First-principles data

We ran PBEsol on SbRuF₆ in R3̄ and found that its cell volume per atom is 15.1 Å³/atom. We ran PET-OMat-S (machine-learned potential) on Y2ZrAl6 in P6/mmm and found that its cell volume per atom is 19.9 Å³/atom. We ran PBEsol on La₂PdSi in Amm2 and found that its cell volume per atom is 24.8 Å³/atom. When Ca₄AsSbO in I4mm is calculated with PET-OMat-S+D3(BJ) (machine-learned potential), the cell volume per atom is 23.7 Å³/atom. We ran mBEEF on Ca₂GaSbO₆ in I4/m and found that its cell volume per atom is 11.7 Å³/atom. When IrAgCuAl in F4̄3m is calculated with SOGGA11, the cell volume per atom is 14.5 Å³/atom. When YZrNi₄Ga₂ in P6̄m2 is calculated with PBEsol, the cell volume per atom is 14.9 Å³/atom. We ran r2SCAN on AgCd₂Ga in R3m and found that its cell volume per atom is 19.4 Å³/atom. We ran N12 on SrAg2Zn in R-3m and found that its cell volume per atom is 23.8 Å³/atom. When Al₂HfO₅ in Cmcm is calculated with r2SCAN+D3(BJ), the cell volume per atom is 11.0 Å³/atom. When pyrite-type cobalt ditelluride is calculated with PBEsol, the cell volume per atom is 19.9 Å³/atom. As measured, CoTe2 (Pnnm) has a volume of 21.60 Å³/atom (diffraction). When Rb₂AsOF₅ in I4mm (-1% biaxial strain in the (110) plane) is calculated with r2SCAN, the cell volume per atom is 17.2 Å³/atom. When Pd₈TeS in P4̄ is calculated with r2SCAN, the cell volume per atom is 16.0 Å³/atom. We ran PBEsol on TiMn₂O₆ in P3̄1m (remark: not the ground state) and found that its cell volume per atom is 9.4 Å³/atom. When GaBNAs in Pmc2₁ is calculated with PET-OMat-S (machine-learned potential), the cell volume per atom is 13.0 Å³/atom. We ran PET-OMat-S+D3(BJ) (machine-learned potential) on ZrSnS₄ in Cm and found that its cell volume per atom is 22.4 Å³/atom. When θ-manganese mononitride (+1.6% biaxial strain in the (001) plane) is calculated with HSE06, the cell volume per atom is 9.6 Å³/atom. We ran r2SCAN on Zr₂C (dizirconium carbide) in C2/m and found that its cell volume per atom is 17.3 Å³/atom. We ran r2SCAN+SOC on M'-yttrium orthotantalate (-1.5% biaxial strain in the (010) plane) and found that its cell volume per atom is 12.1 Å³/atom. In the lab, unstrained YTaO4 (P2/c) shows a volume of 12.22 Å³/atom (diffraction). We ran PET-MAD-S 1.6 (machine-learned potential) on FrCs₄HBr₄ in I4/m and found that its cell volume per atom is 46.8 Å³/atom. We ran GFN1-xTB (tight binding) on HfTi3C4 in Cmmm and found that its cell volume per atom is 10.3 Å³/atom. When Y₂Sc₂GaN₅ in Immm is calculated with PET-OMAD-S (machine-learned potential), the cell volume per atom is 12.2 Å³/atom. We ran SevenNet-l3i5 (machine-learned potential) on In₄AlN₅ in Imm2 (-1.2% uniaxial strain along [010]) and found that its cell volume per atom is 14.8 Å³/atom. When Hf₃TiRh₂ in P4/mmm is calculated with rev-vdW-DF2, the cell volume per atom is 17.7 Å³/atom. When InAlSb₂ in P4̄m2 (-1% biaxial strain in the (001) plane) is calculated with PBEsol, the cell volume per atom is 31.3 Å³/atom. We ran LDA on InAlPSb in P222₁ and found that its cell volume per atom is 26.2 Å³/atom. When SnGeSeTe in P2₁/m (+1% uniaxial strain along [010]) is calculated with rVV10, the cell volume per atom is 29.9 Å³/atom. When Ba₃ZrTi₂O₉ in P3̄m1 is calculated with r2SCAN, the cell volume per atom is 13.4 Å³/atom. We ran r2SCAN on In₄Al₂NSb₃As₂ in Pm and found that its cell volume per atom is 27.0 Å³/atom. When NiAs-type RhBi in P63/mmc is calculated with WC, the cell volume per atom is 21.3 Å³/atom. When it is measured, the volume is 20.55 Å³/atom (diffraction). When Ag₅Sn in C2 is calculated with MACE-MPA-0 (machine-learned potential), the cell volume per atom is 19.0 Å³/atom. When La₂AuGe in Fm3̄m is calculated with AM05, the cell volume per atom is 25.7 Å³/atom.